First-principles data

With r2SCAN, we obtain for a neutral In vacancy in CuPt-ordered Ga0.5In0.5As (28-atom cell, from the pure elements) a formation energy of 3.47 eV.
Calculations on CaSnO3 (space group R-3) with r2SCAN yield a lattice constant a of 5.516 Å, a lattice constant c of 15.34 Å, a density of 5.099 g/cm³, a mean distance to the nearest neighbour of 2.107 Å and a mean distance from Ca to its 6 nearest neighbours of 2.379 Å. As measured, CaSnO3 (R-3) has a = 5.487, c = 15.287 Å (diffraction). As measured, CaSnO3 (perovskite type, Pnma) has a density of 5.572 g/cm³ (X-ray cell volume).
Calculations on a neutral S vacancy (site 5 of 5) in ZnS (space group Cm, #8) (30-atom cell, S-rich) with SevenNet-l3i5 (machine-learned potential) yield a formation energy of 3.95 eV.
Calculations on NbW3Se8 (space group P-6m2, #187) with LDA yield a density of states within about 0.4 eV of the Fermi level of 0.243 states/eV per atom.